Compound; Symmetry; Case; Theory; Remark; Result; experiment
monoclinic Sn2Si3C3; No. 6; (100)-plane biaxial strain: -0.5%; HSE06; -; theoretical band-gap energy 0.0 eV; -
rhombohedral BaSrLaRuO6; No. 146; -; MACE-MPA-0 (machine-learned potential); not the ground state; "polycrystalline shear modulus in the Voigt-Reuss-Hill approximation 40.16 GPa; Hill Young's modulus EH 107.8 GPa; maximum phonon frequency at Γ (simulation cell) 695.1 cm⁻¹; enthalpy of mixing ΔH_mix from the R-3 end members Ba2LaRuO6 and Sr2LaRuO6 8.411 meV/atom; VRH Poisson's ratio 0.343; longitudinal wave velocity of the polycrystalline aggregate 5.311 km/s"; -
orthorhombic Pb3SiGe4; No. 25; -; r2SCAN; -; average nearest-neighbor distance around Si (CN = 4) 2.546 Å; -
orthorhombic Sr2Au; No. 64; same cell size and shape as Ba2Au; AM05; doubtful: it relaxed to a cell whose proportions differ from the given one's by over 8%; min. optical phonon freq. at Γ (imag. as negative) 14.68 cm⁻¹; -
tetragonal ordered Ta0.5Nb0.5Zn; No. 123; -; MS0; -; mean atomic volume 16 A^3/atom; -
tetragonal AgCu5; No. 123; pressure: 5 GPa; BEEF-vdW; without LO-TO splitting; maximum zone-center phonon frequency (no LO-TO splitting) 241 cm⁻¹; -
V3Ta2NbC6; P4mm; -; PBEsol; -; "C33 642.5 GPa; C44 177.0 GPa; VRH Poisson's ratio 0.225; longitudinal wave velocity of the polycrystalline aggregate 8.030 km/s; transverse wave speed cT in a polycrystalline solid 4.786 km/s; elastic Debye temperature θD 731.8 K"; -
Ti2WNi; Fm-3m; +1% uniaxial strain along [001]; r2SCAN; -; min. optical phonon freq. at Γ (imag. as negative) 188.8 cm⁻¹; -
trigonal Hf2N2S; No. 164; -; LDA; -; formation enthalpy -2.1 eV atom⁻¹; -
sphalerite zinc selenide; -; pressure: 0.5 GPa; N12-SX; -; mean atomic volume 23 A^3/atom; ZnSe (F-43m) at ambient pressure: volume = 22.55 Å³/atom (diffraction)
tetragonal WNi2Al3; No. 123; -; PBEsol; -; mean atomic volume 13 A^3/atom; -
cubic PdGaSn; No. 216; -; HSE06; -; B0 91 GPa; -
orthorhombic In3GaN2As2; No. 38; -; LDA; -; DOS near EF (about ±0.2 eV) 0.187 states/eV per atom; -
HfAu2Al; Fm-3m; -; PET-OMAD-S (machine-learned potential); -; formation enthalpy -0.5 eV atom⁻¹; -
cubic CaYPdAg; No. 216; -; PBEsol; -; B0 70 GPa; -
trigonal HfZrSe3Te; No. 156; (0001)-plane biaxial strain: +2%; rev-vdW-DF2; without LO-TO splitting; maximum zone-center phonon frequency (no LO-TO splitting) 237 cm⁻¹; -
tetragonal La2AlCd; No. 123; same cell size and shape as La2InCd; r2SCAN; -; "average nearest-neighbour interatomic distance 3.391 Å; average distance from the Al site to its 8 nearest neighbors 3.359 Å"; -
low cristobalite (silica); -; uniaxial strain ε = +2% along [001]; HSEsol; -; theoretical smallest direct gap 7.359 eV; unstrained SiO2 (P42/mnm): optical gap = 8.75 eV (single crystal, 290 K, optical absorption threshold)
BaSrTiNbO6; F-43m; -; MACE-MPA-0 (machine-learned potential); -; B0 162 GPa; -
trigonal ordered Si0.4375Ge0.5625; No. 156; -; PET-OMAD-S (machine-learned potential); -; min. optical phonon freq. at Γ (imag. as negative) 35.64 cm⁻¹; -
HgHfCl6; R-3; -; LDA; -; "average high-frequency dielectric constant 4.695; long-wavelength index of refraction (isotropic average) 2.167; double refraction (ne − no) 0.086"; -
ZnInAlTe4; I-4; -; PBEsol; doubtful; εs 12; -
orthorhombic SrLaSi2; No. 63; -; r2SCAN; -; "crystallographic density Dx 4.340 g/cc; average nearest-neighbour interatomic distance 2.831 Å; unit-cell parameter a 4.629 Å; b-axis length 13.98 Å; length of lattice vector c 6.685 Å; average distance from the Sr site to its 6 nearest neighbors 3.315 Å"; -
monoclinic Cd4Hg2S3TeSe2; No. 8; biaxially strained by -3.6% in the (001) plane, cell otherwise fixed; r2SCAN; without LO-TO splitting; maximum zone-center phonon frequency (no LO-TO splitting) 314 cm⁻¹; -
MgIn2Se4; I-42m; +1.6% biaxial strain in the (110) plane; HSE06; -; mean atomic volume 30 A^3/atom; -
rhombohedral Li2ReCl6; No. 148; -; HSE06+D3(BJ); -; electron effective mass m* 2.32 m₀; -
Ga2FeAsS3; Cm; on the lattice of Ga2AlAsS3; r2SCAN; -; theoretical band-gap energy 0.0 eV; -
orthorhombic Rb3K3Hg3TeSe2; No. 44; -; PET-OMAD-S+D3(BJ) (machine-learned potential); -; formation enthalpy -0.8 eV atom⁻¹; -
tetragonal AgPbSeF; No. 129; (001)-plane biaxial strain: -1.5%; r2SCAN; -; "min. optical phonon freq. at Γ (imag. as negative) 35.64 cm⁻¹; average high-frequency dielectric constant 8.537; long-wavelength index of refraction (isotropic average) 2.922"; -
cubic Cu3SbS4; No. 215; uniaxial strain ε = -1.2% along [111]; r2SCAN+rVV10; -; DOS near EF (about ±0.2 eV) 0.219 states/eV per atom; -
tetragonal Mg3Hg3S4Se2; No. 99; -; r2SCAN+SOC; -; DOS near EF (about ±0.4 eV) 0.203 states/eV per atom; -
monoclinic Mg2ScPd2; No. 12; -; HSE12; -; theoretical band-gap energy 0.0 eV; -